GaAlBaPo<sub>4</sub> (space group I222) by r2SCAN → hole effective mass m<sub>h</sub>* harmonically averaged over directions 0.241 m0, highest Γ-point phonon frequency of the simulation cell 288.8 cm⁻¹, formation energy referenced to the I422 phases of BaAl<sub>2</sub>Po<sub>4</sub> and BaGa<sub>2</sub>Po<sub>4</sub> 1.551 meV per atom
scheelite-type lead molybdate by r2SCAN → mean atomic volume 15.0 Å³/atom; vs observed: volume = 14.90 Å³/atom (diffraction)
Ge<sub>2</sub>BiSbSe<sub>5</sub> (space group Cm), uniaxially strained by +1% along [100] by HSE06 → mean atomic volume 27.7 Å³/atom
LuBaO<sub>6</sub>I (space group P312) by BLYP → single-crystal elastic constant C33 72.33 GPa, single-crystal elastic constant C44 27.48 GPa, Poisson's ratio from the Hill-averaged bulk and shear moduli 0.311, aggregate compressional wave velocity V<sub>P</sub> 4.458 km s⁻¹, transverse elastic wave velocity in the polycrystal 2.335 km s⁻¹, Debye temperature derived from elastic moduli 296.8 K
ordered Cs<sub>1.5</sub>Rb<sub>0.5</sub>S (space group P-4m2) by PET-MAD-S 1.6 (machine-learned potential) → single-crystal elastic constant C44 4.39 GPa, Poisson's ratio from the Hill-averaged bulk and shear moduli 0.324, aggregate compressional wave velocity V<sub>P</sub> 2.623 km s⁻¹, transverse elastic wave velocity in the polycrystal 1.340 km s⁻¹, Debye temperature derived from elastic moduli 126.7 K
GaMgAsO (space group Pca2<sub>1</sub>) by PBEsol → hole effective mass m<sub>h</sub>* harmonically averaged over directions 2.869 m0, modulus of rigidity (Hill average) 34.42 GPa, E<sub>VRH</sub> 90.45 GPa, Poisson's ratio from the Hill-averaged bulk and shear moduli 0.314, aggregate compressional wave velocity V<sub>P</sub> 5.266 km s⁻¹
rhombohedral CuScO<sub>2</sub>, uniaxially strained by -2.4% along [1-100] by r2SCAN+D3(BJ)-ATM → low-frequency dielectric constant 12.1
CaHg4S3Te2 (space group R3m) by HSE06 → formation enthalpy -0.44 eV/atom
Cs2CdTe2 (space group Ibam) by PBEsol → modulus of rigidity (Hill average) 5.60 GPa, E<sub>VRH</sub> 14.99 GPa, Poisson's ratio from the Hill-averaged bulk and shear moduli 0.338, aggregate compressional wave velocity V<sub>P</sub> 2.191 km s⁻¹, transverse elastic wave velocity in the polycrystal 1.084 km s⁻¹
Bi<sub>3</sub>Sr<sub>4</sub>Rb<sub>3</sub>KAs (space group I4mm) by HSE06 → highest Γ-point phonon frequency of the simulation cell 150.6 cm⁻¹, formation energy referenced to the I4mm phases of KRb<sub>3</sub>Sr<sub>4</sub>Bi<sub>4</sub> and KRb<sub>3</sub>Sr<sub>4</sub>As<sub>4</sub> 8.411 meV per atom
YRb<sub>3</sub>I<sub>6</sub> (space group R-3) by PBEsol → mean atomic volume 49.3 Å³/atom
Cd<sub>3</sub>BeTe<sub>2</sub>Se<sub>2</sub> (space group Cmm2) by PBEsol (remark: doubtful) → low-frequency dielectric constant 11.3
Fr2KAsH2F4 (space group I4/mmm) by r2SCAN (remark: doubtful) → conduction-band effective mass 0.84 m0
La2PtAl3 (space group R-3m) by MACE-MPA-0 (machine-learned potential) → single-crystal elastic constant C44 43.01 GPa, Poisson's ratio from the Hill-averaged bulk and shear moduli 0.283, aggregate compressional wave velocity V<sub>P</sub> 4.202 km s⁻¹, transverse elastic wave velocity in the polycrystal 2.310 km s⁻¹, Debye temperature derived from elastic moduli 276.2 K
AuB (space group I4/mmm) by PBEsol → resistivity ρ at 300 K 15.6 μΩ cm
zinc blende boron nitride, -1% equibiaxial strain in (111) by PBEsol → ΔE vs. the undeformed cell 4.077 meV per atom, mean in-plane normal stress in the tension-positive convention -11.12 GPa